Formation energy: theory against experiment

monoclinic Na4P4O12·4H2O: experiment: -1545 kJ/mol for NaH2PO4, or -2.002 eV/atom (formation enthalpy, 298 K) | calculated: r2SCAN meta-GGA -1.89 eV/atom
AgIn5Te8 (P-42m): experiment: -507.1 kJ/mol, or -0.3754 eV/atom (formation enthalpy, powder, 298 K, solid-state EMF at 420-489 K); -507 kJ/mol, or -0.375 eV per atom (formation enthalpy, at 298 K, by electromotive force measurements) | calculated: r²SCAN+rVV10 -0.397 eV/atom; DFT (PBEsol) -0.254 eV/atom; PET-MAD-S 1.6 (machine-learned potential) -0.45 eV/atom; HSE06 hybrid DFT -0.433 eV/atom; r2SCAN meta-GGA -0.435 eV/atom
beta-SiC: experiment: -65.3 kJ/mol, or -0.338 eV/atom (formation enthalpy, cubic, beta, 298.15 K); -62.7 kJ/mol, or -0.325 eV/atom (formation enthalpy, 3C, 298 K) | calculated: r²SCAN0 -0.34 eV/atom; HSE06 hybrid DFT -0.275 eV/atom; SCAN -0.286 eV/atom; PET-OMat-S (machine-learned potential) -0.267 eV/atom; DFT-LDA -0.266 eV/atom; PBE+D3 -0.277 eV/atom; r²SCAN+rVV10 -0.324 eV/atom; DFT (PBEsol) -0.272 eV/atom
alpha-KO2 (I4/mmm): experiment: -284.93 kJ/mol, or -0.98437 eV/atom (formation enthalpy, 298 K) | calculated: DFT (PBE) -0.864 eV/atom